First-principles data

[PET-OMAD-S (machine-learned potential)] monoclinic Sc2InGa3N6 (No. 6), +2% isotropic strain within the (001) plane: mean atomic volume = 10.9 A^3/atom
[PBE] tetragonal LaFeSi (No. 129), -1% [110] uniaxial strain: mean atomic volume = 20.3 A^3/atom
[r²SCAN] delafossite CuScO2 (No. 166): ΔE_f = -2.60 eV per atom
[HSE06] tetragonal Na3PO4 (No. 121), at the lattice parameters of Na3VO4: calculated min. direct gap = 5.176 eV
[PBE] orthorhombic Mg3Cd2O5 (No. 71): ΔE_f = -1.95 eV per atom
[PBE] CoPd2Si6 (Immm): density of states within about 0.2 eV of the Fermi energy = 0.224 states/eV per atom
[HSE06] PbCdTe2 (P3m1): calculated min. direct gap = 1.942 eV
[r²SCAN] CaZrPd4P4 (C2/m): calculated electronic band gap = 0.00 eV
[vdW-DF2] hexagonal NbMoRh6 (No. 187): density of states within about 0.2 eV of the Fermi energy = 0.766 states/eV per atom
[GFN1-xTB (tight binding)] rhombohedral Ga5PAs4 (No. 160) (remark: without LO-TO splitting): ω_max(Γ) = 318 1/cm
[r²SCAN] wurtzite GaP (P63mc): mean atomic volume = 20.3 A^3/atom; vs measured: GaP (F-43m): volume 20.24 Å³/atom (diffraction)
[r²SCAN] tetragonal AlGa4As5 (No. 82): mean atomic volume = 22.8 A^3/atom
[EAM (force field)] WMo2 (C2/m), +3.6% shear strain between [010] and [001]: E_strained − E_unstrained = 8.964 meV/atom, τ = 5.024 GPa
[PBEsol] WVS4 (P-6m2): magnetic moment = 0.07 μB per atom
[PBE+U] CdMnS2 (P3m1), on the lattice of CdMnSe2: maximum spin magnetic moment on a single atom = 4.486 μB
[GW (G0W0@PBE)] CaAl2ZrO6 (P4/mmm): calculated min. direct gap = 4.008 eV
[PBE] monoclinic Sc2AlGa3As6 (No. 8), at p = 1.5 GPa: density of states within about 0.4 eV of the Fermi energy = 0.359 states/eV per atom
[GFN1-xTB (tight binding)] B6N5Sb (R32) (remark: without LO-TO splitting): ω_max(Γ) = 1384 1/cm
[GFN1-xTB (tight binding)] 3R-MoS2 (R3m) (remark: doubtful: it relaxed to a cell whose proportions differ from the given one's by over 8%): mean atomic volume = 17.8 A^3/atom; vs measured: volume 17.73 Å³/atom (diffraction)
[r²SCAN+D3(BJ)] hexagonal TaMo3S8 (No. 187), -1.5% isotropic strain within the (0001) plane: ε_zz (z normal to the (0001) plane) = 0.500 %
[PBEsol] orthorhombic Si2N2O (No. 36), +2% isotropic strain within the (100) plane (remark: without LO-TO splitting): ω_max(Γ) = 1068 1/cm
[PET-OMat-S (machine-learned potential)] α-CsPbI3 (Pm-3m), at 2 GPa: mean atomic volume = 47.3 A^3/atom; vs measured: CsPbI3 (Pnma) at ambient pressure: volume 44.39 Å³/atom (293 K, diffraction)
[CHGNet 0.3.0 (machine-learned potential)] V4AlC3 MAX phase (P63/mmc), +3% biaxial strain in the (0001) plane: mean atomic volume = 10.9 A^3/atom
[PBEsol] orthorhombic NiSi (No. 59) (remark: without LO-TO splitting): ω_max(Γ) = 426 1/cm; vs measured: NiSi (Pnma): highest zone-centre phonon 398 cm⁻¹ (film, Raman scattering at room temperature)
[r²SCAN+D3(BJ)] trigonal CdZn2Te3 (No. 156): single-crystal elastic constant C33 = 91.43 GPa, single-crystal elastic constant C44 = 17.72 GPa, Poisson's ratio ν_H in the Hill approximation = 0.312, v_L (polycrystal) = 3.616 km s⁻¹, polycrystalline shear wave velocity = 1.889 km s⁻¹, Debye temperature Θ_D from the average sound velocity = 202.7 K
[LDA] tetragonal Ba2ScGaO4F2 (No. 139), -1% isotropic strain within the (110) plane: mean atomic volume = 12.9 A^3/atom
[PBEsol] orthorhombic TiTaSi2 (No. 25): mean atomic volume = 14.9 A^3/atom
[PBE] high quartz (SiO2) (remark: doubtful: it includes the strain energy of another functional's geometry): ΔE_f = -2.76 eV per atom; vs measured: SiO2 (α-quartz): formation enthalpy -910.7 kJ/mol, or -3.146 eV/atom (298 K, assessed for consistency with phase equilibria)
[r²SCAN] PtTl4 (Im-3m): mean atomic volume = 29.2 A^3/atom
[r²SCAN] rhombohedral LiAg3H4F8 (No. 166), at p = 1.5 GPa: calculated electronic band gap = 2.30 eV
[PBE] monoclinic Ti3Se2O4 (No. 5): lattice parameter a = 5.914 Å, b-axis lattice constant = 11.40 Å, c = 6.769 Å, mass per unit volume = 2.667 g/cm^3, average nearest-neighbor distance = 1.944 Å, angle β between the conventional lattice vectors a and c = 94.07 deg
[PBE+D3(BJ)] tetragonal AuO4I (No. 121) (remark: doubtful): mean atomic volume = 16.0 A^3/atom